Computed values

According to rev-vdW-DF2, bcc Fe has a density of states within about 0.2 eV of the Fermi energy of 0.981 states/eV per atom, a mean carrier speed at the Fermi energy of 4.058 10⁵ m/s, a spin polarization ratio near the Fermi energy of 44.13 %, a VRH shear modulus G of 94.13 GPa, a polycrystalline Young's modulus (Hill) of 245.3 GPa and an elastic stiffness c11 of 302.6 GPa. Measurements on it find a shear modulus of 82 GPa (polycrystal, electrolytic), a Young's modulus of 205 GPa (polycrystal, mean of compiled measurements) and a C11 of 237 GPa (α, single crystal).

According to PET-OMat-S (machine-learned potential), β-Ge3N4 has an energy difference ΔE with respect to the P31c phase of 4.60 meV/atom.

At the rigid-ion Morse (force field) level, MgZn5O6 (space group Cm) shows a bulk modulus K of 145 GPa.

According to revTPSS, a sheet of Si2AsP (+1% biaxial strain in its plane) has a calculated minimum vertical band gap of 1.804 eV.

According to GFN1-xTB (tight binding), ordered Si0.5Ge0.5 (space group Pmma, #51) (-2.4% strain applied along the [001] axis) has a lowest optical-branch frequency at the BZ center (negative for an imaginary mode) of 78.47 1/cm.

According to PW91, L10 PdZn (space group P4/mmm, #123) (-1% strain applied along the [100] axis) (remark: without LO-TO splitting) has a top zone-centre optical mode of 181 1/cm.

According to DFT-PBEsol, ordered Li0.5Na0.5InSe2 (space group I-4, #82) has a mean atomic volume of 28 A^3/atom.

According to DFT-r2SCAN, ScAl3N4 (space group P-43m) has a mean atomic volume of 11 A^3/atom.